Computed values

| compound | space group | system | observed | theory | remark | result |
|---|---|---|---|---|---|---|
| CrMoN<sub>2</sub> | P-3m1, trigonal | +2.25% [1-100] uniaxial strain | - | r2SCAN | - | calculated electronic band gap 0.00 eV |
| TiSn3O8 | C222 | - | - | SevenNet-l3i5 (machine-learned potential) | - | cell volume per atom 13.6 Å³/atom |
| Au2In3Ag | R3m | - | - | PBEsol | - | E<sub>f</sub> -0.18 eV per atom |
| SrAg<sub>2</sub>As<sub>2</sub> | P4/nmm, tetragonal | - | - | PET-OMat-S (machine-learned potential) | - | lowest ω<sub>opt</sub>(Γ) (< 0 if imaginary) 40.06 cm⁻¹ |
| BaMoP<sub>2</sub>O<sub>8</sub> | C2/m, monoclinic | -1% [001] uniaxial strain | unstrained BaMoP2O8 (C2/m): volume 14.06 Å³/atom (diffraction) | PBEsol | - | cell volume per atom 14.2 Å³/atom |
| fluorite CdF<sub>2</sub> | Fm-3m, cubic | at the lattice parameters of CaF<sub>2</sub> | unstrained CdF2 (Fm-3m): bulk modulus 105.4 GPa (adiabatic) | SevenNet-0 (machine-learned potential) | - | bulk elastic modulus 83 GPa |
| CdRhPtBi | F-43m, cubic | - | - | RPBE | - | DOS near E<sub>F</sub> (about ±0.2 eV) 0.888 states/eV per atom; avg. Fermi velocity v<sub>F</sub> 3.517 10⁵ m/s |
| 2H-WTe<sub>2</sub> | - | -4.5% (0001) biaxial strain, out-of-plane dimension fixed | - | LDA | - | calculated minimum vertical band gap 0.881 eV |
| cubic CaTiO3 | Pm-3m | - | CaTiO3 (orthorhombic perovskite, Pnma): band gap 3.62 eV (powder, 300 K, UV-vis diffuse reflectance) | LDA | - | calculated electronic band gap 1.78 eV |
| Cu<sub>2</sub>InGaO<sub>4</sub> | P-3m1, trigonal | - | - | WC | - | E<sub>f</sub> -1.26 eV per atom |
| Mg<sub>2</sub>Sn<sub>2</sub>Se<sub>3</sub>S | I4/mmm, tetragonal | at 1 GPa | - | LDA | doubtful | DOS near E<sub>F</sub> (about ±0.2 eV) 0.079 states/eV per atom |
| LaRh<sub>3</sub> | R-3m, rhombohedral | at 9 GPa | - | PBEsol | - | relative volume change -4.691 % |
| Cs<sub>2</sub>BaSnI<sub>6</sub> | P4/m, tetragonal | +1% (001) biaxial strain, out-of-plane dimension fixed | - | PBEsol | - | calculated minimum vertical band gap 1.597 eV |
| VMoB<sub>4</sub> | P-6m2, hexagonal | - | - | PBE | - | DOS near E<sub>F</sub> (about ±0.4 eV) 0.318 states/eV per atom |
| 4H-Ge | P6<sub>3</sub>/mmc, hexagonal | - | Ge (Fd-3m): volume 22.64 Å³/atom (298 K, diffraction) | WC | - | cell volume per atom 22.8 Å³/atom |
| Ti<sub>5</sub>NbN<sub>6</sub> | C2/m, monoclinic | - | - | PBEsol | - | cell volume per atom 9.5 Å³/atom |